First-principles data

compound & space group & case & method & computed bandgap energy [eV] & measured \\
\hline
SrBiBO4 & C2/m, monoclinic & keeping the BaBiBO4 lattice & M05-2X & 7.17 & - \\
β-Sn & I41/amd & -1% uniaxial strain along [001] & DFT (r2SCAN) & 0.00 & unstrained Sn (I41/amd): band gap = 0 eV (a metal, no gap) \\
SrTeSO6 & R3, rhombohedral & - & DD-r²SCANH & 6.87 & - \\
Ti2W & I4/mmm, tetragonal & +1.5% (001) biaxial strain & HISS & 0.00 & - \\
cubic Hf3N4 & I-43d & - & hybrid DFT (HSE06) & 1.95 & band gap = 1.8 eV (cubic (c-Hf3N4)) \\
Au3VSe4 & P-43m, cubic & -0.75% (110) biaxial strain & hybrid DFT (HSE06) & 1.26 & - \\
CuAgBi & P6_3mc, hexagonal & keeping the CuInBi lattice & vdW-DF3-opt2 & 0.00 & - \\
zirconium titanate & I4_1md, tetragonal & - & TPSSh & 3.35 & ZrTiO4 (alloy, Pbcn): band gap = 3.65 eV (diffuse reflectance at room temperature) \\
Ba2CoSn & R3m, rhombohedral & - & vdW-DF-cx & 0.00 & - \\
InSbS3 & C2/m, monoclinic & - & optB88-vdW & 1.10 & - \\
HfAg2 & P4/nmm, tetragonal & at 7.5 GPa & r²SCAN+SOC & 0.00 & - \\
Hf2TaV3C4 & C2, monoclinic & - & r²SCAN+D3(BJ) & 0.00 & - \\
LiH2N & P-42_1m, tetragonal & - & HSEsol & 5.08 & - \\
RbLiSe & P4/nmm, tetragonal & - & DFT (PBEsol) & 2.37 & - \\
CLYB & Fm-3m, cubic & - & hybrid DFT (HSE06) & 5.37 & band gap = 5.7 eV \\
RbNa2SbSeS3 & Cm, monoclinic & keeping the CsNa2SbSeS3 lattice & DFT (LDA) & 1.84 & - \\
YAgSn & F-43m, cubic & - & DFT (LDA) & 0.00 & - \\
Nb2CN & Pmmn, orthorhombic & - & HISS & 0.00 & - \\
LaAu4Pd & F-43m, cubic & - & hybrid DFT (HSE06) & 0.00 & - \\
Ba2SrPbSe4 & P2/m, monoclinic & - & hybrid DFT (HSE06) & 2.90 & - \\
Ca2PtAu & Fm-3m, cubic & - & hybrid DFT (HSE06) & 0.00 & - \\
Al6PAs2Sb3 & P3m1 & - & hybrid DFT (HSE06) & 0.99 & - \\
BaAg2TiF8 & P2/m, monoclinic & +1.5% (100) biaxial strain, out-of-plane dimension fixed & hybrid DFT (HSE06) & 3.94 & - \\
CsCl-type cobalt aluminide & - & sheared by +2.4% between the [110] and [001] axes & DFT (LDA) & 0.00 & unstrained CoAl (Pm-3m): band gap = 0 eV (metallic, no gap) \\